compound; symmetry; experiment; method; result
Sr2CaIrO6; I4/m; Sr2CaIrO6 (P21/c): ordered moment = 1.33 μB (for Ir, by neutron diffraction); r²SCAN; largest sphere-integrated spin magnetic moment 1.17 μB
intermetallic MnPd3Cu4; I4/mmm; -; r²SCAN; largest sphere-integrated spin magnetic moment 4.11 μB
yttrium manganese hafnium oxide (Y2MnHfO6); P21/c; -; r2SCAN+U; "largest sphere-integrated spin magnetic moment 4.19 μB; energy by which the best altermagnetic configuration is favored over the best non-altermagnetic one -1.4 meV per magnetic atom"
K2PuSbS4; P2/m; -; r2SCAN+rVV10; largest sphere-integrated spin magnetic moment 4.73 μB
CrPS4; P-1; CrPS4 (C2/m): ordered moment = 2.8 μB (for Cr, give or take 0.1, at 3 K, by neutron diffraction, on a powder); r2SCAN+rVV10; largest sphere-integrated spin magnetic moment 2.78 μB
Fe2RhO; P3m1; -; r²SCAN; largest sphere-integrated spin magnetic moment 3.37 μB
zirconium iron rhodium silicide (ZrFeRhSi2); I-4m2; -; r²SCAN; largest sphere-integrated spin magnetic moment 1.90 μB
mercury cobalt bromide (Hg2CoBr6); C2/c; -; r2SCAN+U+rVV10; largest sphere-integrated spin magnetic moment 2.60 μB
cesium potassium silver fluoride (Cs4KAg3F12); I4/mmm; -; r²SCAN; largest sphere-integrated spin magnetic moment 0.86 μB
CaCrGe2O6; P21/c; -; r2SCAN+U; "largest sphere-integrated spin magnetic moment 3.06 μB; energy by which the best altermagnetic configuration is favored over the best non-altermagnetic one -1.7 meV per magnetic atom"
ZnVO(AsO4); Pnma; -; r²SCAN; "largest sphere-integrated spin magnetic moment 1.45 μB; average spin splitting in the highest 1 eV of occupied states 0.004 eV; mean spin splitting ⟨ΔEs⟩ of the empty bands (lowest 1 eV) 0.005 eV; energy by which the best altermagnetic configuration is favored over the best non-altermagnetic one 0.9 meV per magnetic atom"
calcium iron platinum germanide (Ca2FePt3Ge4); P-4m2; -; r²SCAN; largest sphere-integrated spin magnetic moment 2.85 μB
tantalum niobium selenide (TaNbSe4); P-6m2; -; r2SCAN+rVV10; largest sphere-integrated spin magnetic moment 0.51 μB
zinc iron tungsten oxide (Zn2FeWO6); P1; -; r2SCAN+U; largest sphere-integrated spin magnetic moment 3.41 μB
PbCeCuS4; P21/m; -; r²SCAN; largest sphere-integrated spin magnetic moment 0.23 μB
actinium manganese protactinium oxide (AcMn2PaO8); I-4; -; r2SCAN+U; largest sphere-integrated spin magnetic moment 3.25 μB
Hf4CoPt; I422; -; r²SCAN; largest sphere-integrated spin magnetic moment 0.93 μB
intermetallic FeCoGa2; P4/mmm; -; r²SCAN; largest sphere-integrated spin magnetic moment 2.29 μB
strontium yttrium molybdenum oxide (Sr2YMoO6); C2/m; -; r2SCAN+U; largest sphere-integrated spin magnetic moment 0.52 μB
titanium vanadium indium nitride (Ti2V4In3N3); C2/c; -; r²SCAN; "largest sphere-integrated spin magnetic moment 1.20 μB; energy by which the best altermagnetic configuration is favored over the best non-altermagnetic one -78 meV per magnetic atom"
La3Co2Sn3; C2/m; -; r²SCAN; largest sphere-integrated spin magnetic moment 0.56 μB
Ti6IrSn; Pm-3; -; r²SCAN; largest sphere-integrated spin magnetic moment 0.19 μB
BaCoO2Br; Cmcm; -; r2SCAN+U; largest sphere-integrated spin magnetic moment 1.74 μB
SrCuCmSe3; Cmcm; -; r2SCAN+rVV10; "largest sphere-integrated spin magnetic moment 6.71 μB; energy by which the best altermagnetic configuration is favored over the best non-altermagnetic one -1.3 meV per magnetic atom"